Simulation summary

Calculations on Ag2AlInSe4 in Pm ((1+1) SL) with LAK (remark: doubtful: it includes the strain energy of another functional's geometry) yield a ΔHf of -0.57 eV per atom.
Calculations on Cd2TeSSe4 in C2/m ((2+2) SL) with DFT (r2SCAN) yield a ΔHf of -0.17 eV per atom.
Calculations on Sr2HgSn in P4/mmm with PET-MAD-S 1.6 (machine-learned potential) yield an isotropic shear modulus μ (Hill approximation) of 36.00 GPa, a Hill Young's modulus EH of 83.20 GPa, an elastic stiffness constant C11 of 90.39 GPa, an elastic stiffness constant C12 of 20.53 GPa, an elastic stiffness constant C13 of 7.73 GPa and an elastic stiffness constant C33 of 109.7 GPa.
With HSE06+D3, we obtain for Lu2H2ClI3 in P3m1 an orientationally averaged effective hole mass (harmonic average) of 1.017 m0.
With hybrid DFT (HSE06), we obtain for EuAgAs in P6_3/mmc a degree of spin polarisation around EF of 89.87 % and a largest local spin magnetic moment μ_spin of 6.714 μ_B.
With DFT-PBEsol, we obtain for Rh8CuNi in P4/mmm (1 + 1 superlattice) a density of states within about 0.4 eV of the Fermi energy of 1.410 states/eV per atom.
Calculations on Ni4InSb in F-43m with vdW-DF-cx yield a ΔHf of 0.07 eV per atom.
Calculations on Er2SbSe in R-3m with HISS yield a largest local spin magnetic moment μ_spin of 3.026 μ_B.
Calculations on MnMoIr6 in P-6m2 ((1+1) SL) with TM yield a density of states within about 0.4 eV of the Fermi energy of 0.783 states/eV per atom, a degree of spin polarisation around EF of 40.12 % and a largest local spin magnetic moment μ_spin of 2.992 μ_B.
With hybrid DFT (HSE06), we obtain for HfBi2 in P4/nmm a computed band gap of 0.00 eV.
Measurements on RuO2 (P42/mnm) find a volume of 10.45 Å³/atom (diffraction). With DFT-PBEsol, we obtain for RuO2 (ruthenia) in Pa-3 a volume of 9.3 Å³ per atom.
Calculations on CsKBa2Sb2 in P-3m1 ((1+1) SL) with PET-OMAD-S+D3(BJ) (machine-learned potential) yield a ΔHf of -0.86 eV per atom.
With mTASK, we obtain for a 2D form of Sc2Se3 (scandium sesquiselenide) (untwisted bilayer, Se over a subsurface Se site of the other layer) an electron affinity χ of 4.30 eV.
Measurements on TaAl3 (I4/mmm) find a band gap of 0 eV (metallic, no gap). With hybrid DFT (HSE06), we obtain for D022 tantalum trialuminide in I4/mmm a computed band gap of 0.00 eV.
With LC-ωPBE, we obtain for KRbGd2Se2S2 in P2/m ((1+1) SL) a computed band gap of 7.21 eV.
With r²SCAN+D3(BJ), we obtain for HfTiS4 in P-3m1 ((4+4) SL) an electron band mass of 1.09 m0.
Calculations on ThPbS3 in P2_1/m with DFT-PBEsol yield an electron band mass of 1.33 m0.
With hybrid DFT (HSE06), we obtain for PdRhAl4 in P4/mmm ((1+1) SL) (remark: doubtful: it includes the strain energy of another functional's geometry) a ΔHf of -0.77 eV per atom.
With optB86b-vdW, we obtain for NbS2 (niobium(IV) sulfide) in P6_3/mmc a density of states within about 0.4 eV of the Fermi energy of 0.595 states/eV per atom.
Calculations on a sheet of CoSe (two layers, parallel, Se over Se) with HSEsol yield a density of states within about 0.2 eV of the Fermi energy of 0.530 states/eV per atom.
Calculations on CsRbH2Te2 in Pm (1 + 1 superlattice) with r²SCAN+D3(BJ)-ATM yield an orientationally averaged effective hole mass (harmonic average) of 0.776 m0 and a highest Γ-point phonon frequency of the simulation cell of 2071 1/cm.
Calculations on MgP2 in I4_122 with SG4 yield a ΔHf of -0.34 eV per atom.
With r²SCAN-L, we obtain for HfTiAg2 in P4mm ((1+1) SL) a computed band gap of 0.00 eV.
With DFT (LDA), we obtain for Ni4CuAgPb2 in Pmm2 ((1+1) SL) a density of states within about 0.4 eV of the Fermi energy of 0.657 states/eV per atom.